Calculated properties

- tetragonal Ru1 Ta6 V1 in I4/mmm, Cu_Ru center, 1/4 substitution: HSE06 hybrid DFT density of states within about 0.4 eV of the Fermi energy 0.776 states/eV per atom
- tetragonal Be12 Nb1 in I4/mmm: BLYP density of states within about 0.4 eV of the Fermi energy 0.199 states/eV per atom
- monoclinic Co2 Ge2 Ti1 Zr1 in Cm: r2SCAN+rVV10 calculated Eg 0.00 eV
- tetragonal cobalt(II) dicyanamide (CoC4N6) in P42/mnm: rev-vdW-DF2 maximum site-projected spin moment 0.858 μ_B [measured: CoC4N6 (Pnnm): ordered moment = 2.67 μB (for Co, neutron powder diffraction)]
- tetragonal La1 Mg4 Sr3 in P4/mmm, Na_Sr center (8-fold site), 1/12 substitution: r2SCAN meta-GGA density of states within about 0.4 eV of the Fermi energy 0.899 states/eV per atom
- Fe2Ge3 in P-4c2, Si substituting for Ge (5-fold site), 1 in 24: r2SCAN meta-GGA unit cell dimension a 5.478 angstrom, lattice parameter c 8.862 angstrom, average bond length at the dopant site (2 nearest neighbors) 2.261 angstrom, change in average atomic volume -0.592 %
- ZnSnAsSb in Cc: HSE06 hybrid DFT formation energy from the elements -0.18 eV/atom
- tetragonal Cu1 Ru1 Sc4 in P4/mmm: r2SCAN meta-GGA V/N 20.1 A^3/atom
- monoclinic Hf6 N5 in C2/m: PET-MAD-S 1.6 (machine-learned potential) minimum optical phonon frequency ω_min at the Γ point (imaginary modes negative) 115.0 cm-1
- 5H-CaAlSi in P-6m2, Sn_Si center (site 3 of 3), 1/20 substitution: MS-B86bl density of states within about 0.4 eV of the Fermi energy 0.315 states/eV per atom
- tetragonal La1 Mo2 O8 Rb1 in P4/nnc, Ca_Rb center, 1/4 substitution: r2SCAN meta-GGA unit cell dimension a 6.046 angstrom, lattice parameter c 10.00 angstrom, average bond length at the dopant site (8 nearest neighbors) 2.519 angstrom, change in average atomic volume -7.252 %
- tetragonal Cs1 La2 Na3 O12 Ru2 in P-4m2: N12 density of states within about 0.4 eV of the Fermi energy 0.495 states/eV per atom
- tetragonal Ga2 Pt4 Sr1 in P42/mnm, (001) surface plane, d_slab = 8.0 Å: optB88-vdW electron work function 4.02 eV
- trigonal Hf1 Ru3 Zr2 in P-3m1, (10-10) surface plane, d_slab = 7.9 Å: HISS (remark: doubtful: it includes the strain energy of another functional's geometry) surface energy per unit area 2.94 J/m2
- Ga4Al3N5P2 in Cm, Hg substituting for Ga (site 3 of 4), 1 in 8: DFT-LDA (remark: doubtful) total magnetization of the cell 0.375 μ_B, maximum site-projected spin moment 0.085 μ_B
- LiCaAs in Pnma, (001) surface, 11.8 Å film: MS0 calculated Eg (direct) 1.088 eV
- Y2CuZnAs2O2 in P-4m2, neutral Cu-on-Y antisite, 32-atom cell, from the pure elements: r2SCAN-L (remark: doubtful: it includes the strain energy of another functional's geometry) formation energy 7.40 eV
- CsCl-type PdAl, W_Pd center, 1/16 substitution: r2SCAN meta-GGA density of states within about 0.4 eV of the Fermi energy 0.337 states/eV per atom
- monoclinic Al5 Co1 Ni4 in C2/m: HSEsol density of states within about 0.2 eV of the Fermi energy 0.318 states/eV per atom
- orthorhombic Al5 Ba1 Zn2 in Immm, (100) surface plane, d_slab = 10.6 Å: HSE06 hybrid DFT density of states within about 0.2 eV of the Fermi energy 0.317 states/eV per atom
- orthorhombic Au1 C1 Zr3 in Cmcm: AM05 density of states within about 0.2 eV of the Fermi energy 0.605 states/eV per atom
- Mo3ReS6Te2 in Pmm2: HSE06+D3(BJ) formation energy from the elements -0.75 eV/atom
- tetragonal Al4 Ni1 Ru3 in I4/mmm, V_Al⁰ center, 32-atom supercell: r2SCAN meta-GGA average outward displacement of the defect's nearest neighbors -0.056 angstrom, maximum host-atom displacement Δr_max 0.094 angstrom
- GaSe in P-6m2, Mg substituting for Ga (site 1 of 2), 1 in 16: vdW-DF (remark: doubtful) total magnetization of the cell 0.000 μ_B, maximum site-projected spin moment 0.000 μ_B